Simulation summary

MACE-MPA-0 (machine-learned potential) predicts that GeSn3O8 (space group C2/m) has a cell volume per atom of 11.8 A^3/atom.

DFT-PBE gives Ga2AlInO6 (space group R3, #146) (+3% [1-100] uniaxial strain) a cell volume per atom of 10.6 A^3/atom.

DFT-PBE gives MoTaGeSi3 (space group Amm2, #38) a cell volume per atom of 14.6 A^3/atom.

PET-OMat-S (machine-learned potential) predicts that AlGa3P2As2 (space group Pmm2, #25) (+2% [001] uniaxial strain) has a cell volume per atom of 22.4 A^3/atom.

r2SCAN+rVV10 predicts that HfTe5 (space group Cmcm, #63) has a cell volume per atom of 33.7 A^3/atom. When it is measured, the volume is 32.95 Å³/atom (diffraction).

DFT-PBEsol gives Cd2ZnS3 (space group I-4m2) (+3% uniaxial strain along [100]) a cell volume per atom of 23.0 A^3/atom.

DFT (LDA) predicts that hexagonal SnTi3 has a cell volume per atom of 16.9 A^3/atom.

PET-OMAD-S+D3(BJ) (machine-learned potential) predicts that AsGa2AlN4 (space group Pm, #6) has a cell volume per atom of 11.5 A^3/atom.

DFT-PBEsol predicts that rutile GeO2 (space group P42/mnm) (+2% biaxial strain in the (100) plane) has a cell volume per atom of 9.6 A^3/atom. Measurements on unstrained GeO2 (P42/mnm) find a volume of 9.26 Å³/atom (diffraction).

DFT (r2SCAN) predicts that T2-V5B2Si (-1.2% [100] uniaxial strain) has a cell volume per atom of 11.0 A^3/atom. Measurements on unstrained V5B2Si (I4/mcm) find a volume of 11.38 Å³/atom (diffraction).

DFT-PBEsol gives w-BN (space group P63mc, #186) a cell volume per atom of 5.9 A^3/atom. As measured, BN (F-43m) has a volume of 5.91 Å³/atom (diffraction).

MACE-MPA-0 (machine-learned potential) predicts that HfSi3O8 (space group C2/m, #12) has a cell volume per atom of 9.0 A^3/atom.

DFT-PBE gives PdK2C2 (space group P-3m1, #164) (biaxially strained by -2.25% in the (10-10) plane) a cell volume per atom of 24.3 A^3/atom.

SevenNet-0+D3(BJ) (machine-learned potential) gives orthorhombic SiS2 (biaxially strained by +2.4% in the (001) plane) a cell volume per atom of 24.8 A^3/atom. Experiment gives unstrained SiS2 (Ibam) a volume of 24.65 Å³/atom (diffraction).

PET-OMat-S (machine-learned potential) gives Pb4C3Ge (space group Amm2, #38) (-2% [001] uniaxial strain) a cell volume per atom of 22.5 A^3/atom.

PET-OMat-S (machine-learned potential) gives Co3LaBa2O7 (space group Pmmm, #47) a cell volume per atom of 14.4 A^3/atom.